Calculated properties

Formula, Symmetry, System, Functional, Result, observed
Mn2SiTe4, "P-4m2, tetragonal", -, HSE06 hybrid DFT, theoretical band gap E_g 1.0 eV, -
RaRhCuH6, "P63/m, hexagonal", -, r2SCAN+rVV10, calculated density 6.55 g/cm3; signed distance to the hull of all other phases (positive above) -13 meV/atom; cohesive energy of the solid 3.22 eV per atom, -
GeBN2Cl, "P21, monoclinic", -, r2SCAN+rVV10, magnetic moment per atom 0.0 μ_B/atom, -
Cr2Be17, "R-3m, rhombohedral", -, r2SCAN meta-GGA, mean atomic volume 8 Å^3/atom, -
Ni6FeO7, "Amm2, orthorhombic", -, r2SCAN+U, E_f -1.2 eV per atom, -
CuFeO2, I41/amd, -, r2SCAN+U, maximum on-site magnetic moment 3.92 μB; saturation magnetization 0.00 T; energetic preference for ferromagnetism over the lowest-lying alternative ordering -124 meV per magnetic atom, "CuFeO2 (delafosite, R-3m): ordered moment = 4.4 μB (for Fe); CuFeO2 (delafossite, rhombohedral, R-3m): saturation moment per atom = 1.25 μB (powder, in a saturating field, 8 K, pulsed-field magnetization)"
BaMnSc2S5, "Pnma, orthorhombic", -, r2SCAN meta-GGA, magnetic moment per atom 0.0 μ_B/atom, -
Ti4MnAl3(100) slab, "P4/mmm, tetragonal", -, DFT (PBEsol), surface energy per unit area 2.0 J m-2, -
SrSeS2, "P-421m, tetragonal", -, r2SCAN+rVV10, mean atomic volume 23 Å^3/atom, -
NiAs-type CuSn, -, -, r2SCAN meta-GGA, shear modulus 41.8 GPa; Young's modulus E 109 GPa, -
CrP2N4, P2/c, -, r2SCAN+rVV10, theoretical direct band gap 2.01 eV, -
NbBi2Sb, Pccm, -, r2SCAN+rVV10, calculated density 9.88 g/cm3; signed distance to the hull of all other phases (positive above) 83 meV/atom; cohesive energy of the solid 3.77 eV per atom; DOS at the Fermi level 0.35 per eV per atom, -
Y3Fe4Ge2Si4, "Cmmm, orthorhombic", "double counting: fixed, bands: r2scan, kelvin: 600", r2SCAN+DMFT at 600 K with a fixed double counting, "DMFT magnetic-ion character of the band-edge states (lesser of the two edge values, 0 if there is no gap or a broad band defines it) 0.00 %", -
Mn(SH)Br, Pmn21, -, r2SCAN+rVV10, shear modulus 21 GPa; Young's modulus E 54 GPa, -
NaMnSe2, Fd-3m, -, r2SCAN meta-GGA, theoretical band gap E_g 0.0 eV, -
MgInO2, "P3, trigonal", -, r2SCAN meta-GGA, calculated density 5.69 g/cm3; signed distance to the hull of all other phases (positive above) 87 meV/atom; cohesive energy of the solid 4.62 eV per atom; DOS at the Fermi level 0.03 per eV per atom, -
La2Co3CuGe4, "P-4m2, tetragonal", -, r2SCAN meta-GGA, mean atomic volume 18 Å^3/atom, -
orthorhombic strontium molybdate(IV), -, -, HSE06 hybrid DFT, theoretical band gap E_g 0.8 eV, -
In2Sn2S5, "Cmc21, orthorhombic", -, r2SCAN+rVV10, E_f -0.6 eV per atom, -
Co2In2ZrTeO10, P21, -, r2SCAN+U+rVV10, maximum on-site magnetic moment 2.59 μB; saturation magnetization 0.00 T; energetic preference for ferromagnetism over the lowest-lying alternative ordering -7.6 meV per magnetic atom, -
MoCu6, P6/mcc, -, r2SCAN meta-GGA, mean atomic volume 12 Å^3/atom, -
pyrite-type copper disulfide, -, -, r2SCAN+rVV10, shear modulus 41 GPa; Young's modulus E 106 GPa, -
Y2C3Sb, "C2/m, monoclinic", -, r2SCAN+rVV10, calculated density 5.15 g/cm3; signed distance to the hull of all other phases (positive above) 97 meV/atom; cohesive energy of the solid 6.35 eV per atom; DOS at the Fermi level 0.24 per eV per atom, -
reidite (zirconium silicate), "I41/a, tetragonal", -, r2SCAN meta-GGA, calculated density 5.15 g/cm3; signed distance to the hull of all other phases (positive above) 69 meV/atom; cohesive energy of the solid 6.97 eV per atom, density = 5.19 g/cm³ (scheelite type)